Calculated properties

Compound & Space group & Method & Remark & Result & measured \\
\hline
rhombohedral copper aluminum oxide (01-12) grown on orthorhombic zinc orthostannate (010) [spinel (110)] & - & r2SCAN+rVV10 with HSE06 band edges & - & valence offset (film less substrate) 1.18 eV; conduction offset (film less substrate) 1.86 eV & - \\
film of orthorhombic copper diselenide (010) on orthorhombic AlGaN2(100) [wurtzite (11-20)], coincidence cell 2 & - & r2SCAN+rVV10 & - & shortest distance across 2.06 Å; interface dipole 0.0906 eV & - \\
Ti3W2B4 & Immm & r2SCAN meta-GGA & - & shear modulus 172 GPa; Young's modulus 422 GPa & - \\
NbP & #109 & r2SCAN meta-GGA & - & density 6.44 g/cm³; energy above competing phases -166 meV/atom; cohesive energy 6.02 eV/atom; states at Fermi level 0.05 per eV per atom & density = 6.5 g/cm³ (tetragonal, 298 K) \\
Pna21 MgSiN2(100) on P63mc ZnO(10-10) & - & r2SCAN+rVV10 & - & work of separation 3.36 J/m²; shortest distance across 1.72 Å; interface dipole -0.0529 eV & - \\
R32 Ni3S2(01-12) on C2/m HgCdO2(11-1) & - & r2SCAN+rVV10 & - & shortest distance across 1.88 Å; interface dipole 0.936 eV & - \\
NaCl-type sodium iodide (100) grown on cubic lead selenide (100) & - & r2SCAN+rVV10 with HSE06 band edges & - & valence offset (film less substrate) -1.83 eV; conduction offset (film less substrate) 2.33 eV & - \\
indium oxide (0001) (corundum structure)–titanium nitride (001) interface & - & r2SCAN+rVV10 with HSE06 band edges & - & electron barrier -1.37 eV & - \\
film of cubic TiIr3(110) on CrB-type nickel monoboride (111) & - & r2SCAN+rVV10 & - & work of separation 4.56 J/m²; shortest distance across 2.04 Å; contact potential -0.560 eV & - \\
CrB-type MnB & - & r2SCAN meta-GGA & - & largest atomic moment 2.16 μB; magnetisation 1.46 T; size of the spin polarisation at Fermi level 8 %; lead of parallel spins over the best other order 5 meV per magnetic atom & saturation moment per atom = 0.77 μB (10 K, vibrating-sample magnetometry) \\
fcc copper(111)/cubic strontium chloride (111) & - & r2SCAN+rVV10 with HSE06 band edges & this method failed a lab check: a barrier's change between two metals on one substrate & electron barrier 2.94 eV; hole barrier 3.71 eV & - \\
tetragonal dimolybdenum nitride (001)/tetragonal tin(IV) fluoride (001) & - & r2SCAN+rVV10 with HSE06 band edges & this method failed a lab check: a barrier's change between two metals on one substrate & electron barrier -0.0297 eV; hole barrier 5.57 eV & - \\